When an Al_{Zn} center in ordered Cd0.5Zn0.5SnO3 in R3, #146 (sublattice concentration 1/4) is calculated with PBE+D3, the computed maximum gap around the Fermi energy is 0.933 eV and the computed electronic gap between occupied and empty levels is 0.000 eV.

We ran HSEsol on AlB5As6 in Pm and found that its computed maximum gap around the Fermi energy is 1.171 eV and its computed electronic gap between occupied and empty levels is 1.171 eV.

We ran GGA-PBEsol on a Se_{P} center in Mg3P2 in Pn-3m, #224 (6.25% Se-doped) and found that its computed maximum gap around the Fermi energy is 0.855 eV and its computed electronic gap between occupied and empty levels is 0.000 eV. In the lab, undoped Mg3P2 (Ia-3) shows a band gap of 1.6 eV (approximate value).

We ran HSE06@PBE on HfSnGe2O8 in Cmm2, #35 and found that its computed maximum gap around the Fermi energy is 3.665 eV and its computed electronic gap between occupied and empty levels is 3.665 eV.

When a neutral V_{Al} center in ordered AgAl0.5Ga0.5Te2 in I-4, #82 (simulation box of 32 atoms) is calculated with r²SCAN, the computed maximum gap around the Fermi energy is 1.138 eV and the computed electronic gap between occupied and empty levels is 0.000 eV.

When a P_{S} center in ordered Cd0.5Zn0.5S0.5Se0.5 in P3m1, #156 (sublattice concentration 1/9) is calculated with HSE, the computed maximum gap around the Fermi energy is 1.627 eV, the computed electronic gap between occupied and empty levels is 0.333 eV, the total spin magnetic moment of the cell is 1 μB and the largest atomic spin magnetic moment is 0.216 μB. When Cd0.5Zn0.5S0.5Se0.5 (wurtzite, P63mc) is measured, the band gap is 2.43 eV (film, 300 K, optical transmission).

When a neutral Zr_{i} center in ordered Hf0.25Zr0.75O2 in I-42m, #121 (simulation box of 24 atoms) is calculated with GGA-PBE, the computed maximum gap around the Fermi energy is 1.649 eV and the computed electronic gap between occupied and empty levels is 0.713 eV.

We ran GGA-PBE on AlP in Imm2, #44 (ε_biaxial = -1%, strain plane (110)) and found that its computed maximum gap around the Fermi energy is 1.494 eV and its computed electronic gap between occupied and empty levels is 1.494 eV. Experiment gives unstrained AlP (zincblende, F-43m) a band gap of 2.43 eV (300 K, indirect).

When CaGa2P2 in P63/mmc, #194 is calculated with HSE06+D3(BJ), the computed maximum gap around the Fermi energy is 0.806 eV and the computed electronic gap between occupied and empty levels is 0.806 eV.

When Si substituting for Hf (site 2 of 2) in Hf3ZrO8 in Pmm2 (1 in 6) is calculated with revPBE, the computed maximum gap around the Fermi energy is 4.035 eV and the computed electronic gap between occupied and empty levels is 4.035 eV.

When an As_{S} center in ordered W0.5Mo0.5SSe in P-6m2, #187 (doped with 12.5% arsenic, biaxially strained by +1.5% in the ordered crystal's own (0001) plane) is calculated with DFT-LDA, the computed maximum gap around the Fermi energy is 0.456 eV and the computed electronic gap between occupied and empty levels is 0.000 eV. When W0.5Mo0.5SSe (alloy, P63/mmc) is measured, the optical gap is 1.74 eV (nanostructure, UV-Vis absorbance).

When ordered Sc0.8In0.2N in I4/m, #87 is calculated with HSE03, the computed maximum gap around the Fermi energy is 1.774 eV and the computed electronic gap between occupied and empty levels is 1.774 eV.